Li2InAlSe4 (space group I-4) was studied in derived from AMSET without the carriers' screening of phonons (r2SCAN's bands fitted to HSE06's, with spin-orbit coupling), and from the phonons' Boltzmann equation (r2SCAN+rVV10), where its peak figure of merit with electrons at 600 K for the lattice scaled from 300 K equals 0.053. filled skutterudite LaFe₄Sb₁₂ was studied in r2SCAN, where its net moment equals 0.00 μB/atom. Within r2SCAN, C14 Laves phase ThMn2 (space group P63/mmc) is found to have a density of 9.25 g/cm³, an energy above competing phases of 8 meV/atom, a cohesive energy of 4.15 eV/atom and a states at Fermi level of 0.90 per eV per atom. Ag2HgGeTe4 (space group I-4) was studied in HSE06, where its calculated band gap equals 0.57 eV. Within Boltzmann transport at a constant relaxation time (r2SCAN's bands fitted to HSE06's, with spin-orbit coupling), LaGaSe₂ (space group Pm) (temperature: 600, bands: hse06, doping: 19) is found to have a Seebeck coefficient with 10¹⁹ electrons per cm³ at 600 K from the bands alone of -337 μV/K, a conductivity mass with 10¹⁹ electrons per cm³ at 600 K of 0.48 mₑ, a complexity factor with 10¹⁹ electrons per cm³ at 600 K of 1.7, a peak power factor with electrons at 600 K for 10 fs of 13.0 μW/(cm K²), a peak power factor with electrons at 600 K for 10 fs along the best axis of 20.3 μW/(cm K²) and a ratio of the best axis's peak power factor with electrons at 600 K to the worst axis's at that doping of 7.5. Within Boltzmann equation in r2SCAN+U, MgNiO₂ (space group P4/mmm) (remark: without scattering by spins) is found to have a ratio of the best direction's lattice thermal conductivity to the worst's at 300 K by the Boltzmann equation in r2SCAN+U of 1.04, a lattice thermal conductivity in its worst direction at 300 K by the Boltzmann equation in r2SCAN+U of 43.15 W/(m K) and a mean lattice thermal conductivity in r2SCAN+U at 300 K of 44.3 W/(m K). Within r2SCAN+rVV10, LaOS (space group Cmce) is found to have a bulk modulus of 97 GPa. Within isotropic Eliashberg theory in r2SCAN, HfZr₂C₂ (space group C2/m) is found to have a superconducting temperature by isotropic Eliashberg theory in r2SCAN of 0.0 K. Ni₄As₃Se₅ (space group R3) was studied in r2SCAN+rVV10, with independent particles, where its film's extinction coefficient k at 248 nm equals 2.23 and its film's refractive index n at 248 nm equals 1.83. Within Meep, on r2SCAN+U with the gap of HSE06, orthorhombic CaVO₃ is found to have a wire-grid extinction ratio at 193 nm of 30.5 dB and a wire-grid transmittance at 193 nm of 29 %. Within r2SCAN, BaSr₂MgSi₂O₈ (space group P-3m1) is found to have a shear modulus of 70 GPa and a Young's modulus of 173 GPa. CuInTeS (space group I2₁2₁2₁) was studied in HSE06, where its calculated band gap equals 0.79 eV. Within r2SCAN with spin-orbit coupling, C40 TaSi2 (space group P6422) is found to have a mean spin splitting at the Fermi level in r2SCAN of 70 meV. CaCuCd₂ (space group Cmcm) was studied in r2SCAN, where its resistivity at 300 K of a square wire 8 nm wide in r2SCAN, with any correction for spin-orbit coupling equals 25.2 μΩ cm, its Drude lifetime of the electrons at 300 K equals 14.4 fs, its phonon-limited resistivity at 77 K by Ziman's formula in r2SCAN, with any correction for spin-orbit coupling equals 2.77 μΩ cm, its plasma energy in r2SCAN equals 4.87 eV, its rise of the phonon-limited resistivity with temperature at 300 K in r2SCAN, with any correction for spin-orbit coupling equals 0.349 % per K and its ratio of the highest to the lowest resistivity by direction in r2SCAN, with any correction for spin-orbit coupling equals 1.67. Ba₃GeO₄ (space group Pmn2₁) was studied in HSE06, where its volume equals 20.5 Å³/atom. Within optB86b-vdW, InS (space group P6₃/mmc) is found to have a volume of 26.6 Å³/atom. Experiment gives InS (Pnnm) a volume of 23.29 Å³/atom (diffraction). Within r2SCAN, InHf₄N₃ (space group P6₃/mmc) is found to have a density of 12.81 g/cm³, an energy above competing phases of 6 meV/atom, a cohesive energy of 6.86 eV/atom and a states at Fermi level of 0.22 per eV per atom. Within r2SCAN, MnCoB₂ (space group Pmc2₁) is found to have a bulk modulus of 257 GPa. half-Heusler TiPdSn was studied in r2SCAN, where its lattice thermal conductivity along a at 300 K by the Boltzmann equation in r2SCAN equals 14.55 W/(m K), its lattice thermal conductivity along b at 300 K by the Boltzmann equation in r2SCAN equals 14.55 W/(m K), its lattice thermal conductivity along c at 300 K by the Boltzmann equation in r2SCAN equals 14.55 W/(m K), its free path beyond which half of the heat is carried at 300 K by the Boltzmann equation in r2SCAN equals 95.1 nm, its mean lattice thermal conductivity with one isotope of each element at 300 K by the Boltzmann equation in r2SCAN equals 15.19 W/(m K) and its share of the heat-carrying phonons' scattering that is by four-phonon collisions at 300 K by the Boltzmann equation in r2SCAN equals 4.7 %. ZnTe was studied in HSE06, where its calculated band gap equals 2.32 eV. Experimentally, it has a band gap of 2.25 eV (zinc blende). K₂HfO₃ (space group P6₃/mcm) was studied in r2SCAN, where its volume equals 15.1 Å³/atom. Ag₃SbO₄ (space group P4₁22) was studied in TASK, where its calculated excess of the least direct gap over the band gap in TASK equals 0.40 eV. Within Boltzmann equation in r2SCAN+U, Li₃Cr₂VO₆ (space group C2/m) (temperature: 300) (remark: without scattering by spins) is found to have a mean lattice thermal conductivity in r2SCAN+U at 300 K of 9.30 W/(m K), a lattice thermal conductivity in its worst direction at 300 K by the Boltzmann equation in r2SCAN+U of 5.73 W/(m K) and a ratio of the best direction's lattice thermal conductivity to the worst's at 300 K by the Boltzmann equation in r2SCAN+U of 1.99. Within HISS, anhydrite (CaSO4) (space group Cmcm) is found to have a calculated band gap by HISS of 9.22 eV and a calculated excess of the least direct gap over the band gap by HISS of 0.52 eV.